Simulation summary

wurtzite CuCl
functional: PET-OMAD-S (machine-learned potential)
cell volume per atom: 18.5 A^3/atom
experiment: volume 21.25 Å³/atom (diffraction)

BaMg2SbAs (C2/m)
functional: DFT (PBEsol)
cell volume per atom: 29.0 A^3/atom

CaAl2Si2-type BaMg2As2
functional: DFT-LDA
cell volume per atom: 25.7 A^3/atom

LuOF (R-3m)
functional: PET-OMAD-S (machine-learned potential)
cell volume per atom: 12.7 A^3/atom

LuRu2Si2 (I4/mmm)
functional: SevenNet-0 (machine-learned potential)
cell volume per atom: 16.4 A^3/atom
experiment: volume 16.11 Å³/atom (diffraction)

wurtzite SiGe (P63mc)
functional: Tersoff (force field)
cell volume per atom: 21.3 A^3/atom

zincblende AlP, at a pressure of 8 GPa
functional: PBEsol+D3
cell volume per atom: 18.8 A^3/atom

bcc Na, I-43d symmetry prior to optimization
functional: EAM (force field)
cell volume per atom: 39.5 A^3/atom
experiment: volume 37.71 Å³/atom (5 K, diffraction)

AlBAs2 (P-4m2), (001) in-plane biaxial strain of +2%
functional: PBE+D3(BJ)
cell volume per atom: 18.6 A^3/atom

TiNiGe half-Heusler, at a pressure of 6 GPa
functional: PET-OMat-S (machine-learned potential)
cell volume per atom: 14.5 A^3/atom

sudburyite (PdSb), (0001) in-plane biaxial strain of +1%
functional: PBE+rVV10L
cell volume per atom: 21.0 A^3/atom
experiment: unstrained PdSb (P63/mmc): volume 20.10 Å³/atom (diffraction)

HfTaN2 (P-6m2)
functional: DFT-LDA
cell volume per atom: 10.6 A^3/atom

ordered In0.5Al0.5N (P3m1), (0001) in-plane biaxial strain of +1.6%
functional: SevenNet-l3i5 (machine-learned potential)
cell volume per atom: 13.6 A^3/atom

rocksalt MgO, at a pressure of 3 GPa
functional: PBE+D2
cell volume per atom: 9.1 A^3/atom
experiment: MgO (Fm-3m) at ambient pressure: volume 9.34 Å³/atom (diffraction)

LaIr2 (Fd-3m)
functional: r2SCAN meta-GGA
cell volume per atom: 19.1 A^3/atom
experiment: volume 18.92 Å³/atom (diffraction)

wurtzite CdS (P63mc), at 3 GPa
functional: PET-OMAD-S (machine-learned potential)
cell volume per atom: 23.7 A^3/atom
experiment: CdS (P63mc) at ambient pressure: volume 25.12 Å³/atom (diffraction)